DFT results

[PET-OMat-S (machine-learned potential)] SnGeSi4 (P3m1), at 4 GPa: orientation-averaged phonon thermal conductivity at room temperature = 33.10 W/(m K), in-plane (⊥ c) lattice thermal conductivity at room temperature = 39.14 W/(m K), κ_L,c(300 K) = 21.02 W/(m K), isotropic average of the lattice thermal conductivity tensor at room temperature in the absence of isotopic disorder = 37.04 W/(m K)
[DFT-r2SCAN] tetragonal LaVO₄: orientation-averaged phonon thermal conductivity at room temperature = 8.036 W/(m K), in-plane (⊥ c) lattice thermal conductivity at room temperature = 7.162 W/(m K), κ_L,c(300 K) = 9.785 W/(m K), isotropic average of the lattice thermal conductivity tensor at room temperature in the absence of isotopic disorder = 8.043 W/(m K)
[PET-OMAD-S+D3(BJ) (machine-learned potential)] hexagonal CdSe: orientation-averaged phonon thermal conductivity at room temperature = 6.084 W/(m K), in-plane (⊥ c) lattice thermal conductivity at room temperature = 5.718 W/(m K), κ_L,c(300 K) = 6.815 W/(m K), isotropic average of the lattice thermal conductivity tensor at room temperature in the absence of isotopic disorder = 6.235 W/(m K); vs experiment: thermal conductivity 0.063 W/(cm K) (300 K), thermal conductivity 6.2 W/(m K) (hexagonal, point group 6mm, single crystal, in the basal plane, 293 K), thermal conductivity 6.9 W/(m K) (hexagonal, point group 6mm, single crystal, along c, 293 K)
[PET-OMAD-S (machine-learned potential)] MgZnTe₂ (P-4m2), (3,3) superlattice: orientation-averaged phonon thermal conductivity at room temperature = 8.640 W/(m K), in-plane (⊥ c) lattice thermal conductivity at room temperature = 9.619 W/(m K), κ_L,c(300 K) = 6.682 W/(m K), isotropic average of the lattice thermal conductivity tensor at room temperature in the absence of isotopic disorder = 8.921 W/(m K)
[DFT-PBEsol] CuPt-ordered Ga₂SbAs, (1,1) superlattice: orientation-averaged phonon thermal conductivity at room temperature = 19.93 W/(m K), in-plane (⊥ c) lattice thermal conductivity at room temperature = 20.92 W/(m K), κ_L,c(300 K) = 17.95 W/(m K), isotropic average of the lattice thermal conductivity tensor at room temperature in the absence of isotopic disorder = 20.32 W/(m K)
[PET-MAD-S 1.6 (machine-learned potential)] BeTe (F-43m), +1% uniaxial strain along [001]: orientation-averaged phonon thermal conductivity at room temperature = 73.38 W/(m K), in-plane (⊥ c) lattice thermal conductivity at room temperature = 72.55 W/(m K), κ_L,c(300 K) = 75.03 W/(m K), isotropic average of the lattice thermal conductivity tensor at room temperature in the absence of isotopic disorder = 121.8 W/(m K)
[DFT-r2SCAN] LiO (Pnma): orientation-averaged phonon thermal conductivity at room temperature = 7.504 W/(m K), isotropic average of the lattice thermal conductivity tensor at room temperature in the absence of isotopic disorder = 7.536 W/(m K)
[DFT-r2SCAN] 2H-GaCuO₂: orientation-averaged phonon thermal conductivity at room temperature = 31.47 W/(m K), in-plane (⊥ c) lattice thermal conductivity at room temperature = 24.69 W/(m K), κ_L,c(300 K) = 45.02 W/(m K), isotropic average of the lattice thermal conductivity tensor at room temperature in the absence of isotopic disorder = 32.01 W/(m K)
[PET-OMat-S (machine-learned potential)] chalcopyrite ZnSnP₂ (I-42d), +3% strain applied along the [110] axis: orientation-averaged phonon thermal conductivity at room temperature = 27.40 W/(m K), in-plane (⊥ c) lattice thermal conductivity at room temperature = 27.26 W/(m K), κ_L,c(300 K) = 27.67 W/(m K), isotropic average of the lattice thermal conductivity tensor at room temperature in the absence of isotopic disorder = 30.48 W/(m K); vs experiment: unstrained ZnSnP2 (I-42d): thermal conductivity 4.2 W/(m K) (polycrystal, 300 K, flash thermal diffusivity)
[PET-OMat-S (machine-learned potential)] cubic GaSb, (111) biaxial strain, ε = +2.4%: orientation-averaged phonon thermal conductivity at room temperature = 18.70 W/(m K), in-plane (⊥ c) lattice thermal conductivity at room temperature = 18.29 W/(m K), κ_L,c(300 K) = 19.52 W/(m K), isotropic average of the lattice thermal conductivity tensor at room temperature in the absence of isotopic disorder = 19.00 W/(m K); vs experiment: unstrained GaSb (F-43m): thermal conductivity 40 W/(m K) (300 K); unstrained GaSb (cubic, F-43m): thermal conductivity 0.33 W/(cm K) (300 K), thermal conductivity 0.35 W/(cm K) (298 K)
[DFT-r2SCAN] KNaZn₂Sb₂ (P-3m1): orientation-averaged phonon thermal conductivity at room temperature = 2.042 W/(m K), in-plane (⊥ c) lattice thermal conductivity at room temperature = 2.799 W/(m K), κ_L,c(300 K) = 0.528 W/(m K), isotropic average of the lattice thermal conductivity tensor at room temperature in the absence of isotopic disorder = 2.066 W/(m K)
[PET-MAD-S 1.6 (machine-learned potential)] Li4Mg3ZnAs4 (P-43m): orientation-averaged phonon thermal conductivity at room temperature = 5.294 W/(m K), isotropic average of the lattice thermal conductivity tensor at room temperature in the absence of isotopic disorder = 5.437 W/(m K)
[PET-OMat-S (machine-learned potential)] zinc-blende BP (F-43m), applied [001]–[110] shear of +1.5%: orientation-averaged phonon thermal conductivity at room temperature = 419.7 W/(m K), isotropic average of the lattice thermal conductivity tensor at room temperature in the absence of isotopic disorder = 469.2 W/(m K); vs experiment: unstrained BP (F-43m): thermal conductivity 540 W/(m K)
[PET-MAD-S 1.6 (machine-learned potential)] InAl₂N₃ (I-4m2), -1.5% strain applied along the [110] axis: orientation-averaged phonon thermal conductivity at room temperature = 100.1 W/(m K), in-plane (⊥ c) lattice thermal conductivity at room temperature = 121.7 W/(m K), isotropic average of the lattice thermal conductivity tensor at room temperature in the absence of isotopic disorder = 100.8 W/(m K)
[DFT-r2SCAN] MgV2O6 (C2/m) (remark: doubtful: the cells may differ in a second way, such as a distortion that only some of them made, so their differences needn't come from the stated change): orientation-averaged phonon thermal conductivity at room temperature = 3.869 W/(m K), isotropic average of the lattice thermal conductivity tensor at room temperature in the absence of isotopic disorder = 3.880 W/(m K)
[PET-MAD-S 1.6 (machine-learned potential)] GaAl₃Sb₄ (Amm2): orientation-averaged phonon thermal conductivity at room temperature = 34.68 W/(m K), isotropic average of the lattice thermal conductivity tensor at room temperature in the absence of isotopic disorder = 35.33 W/(m K)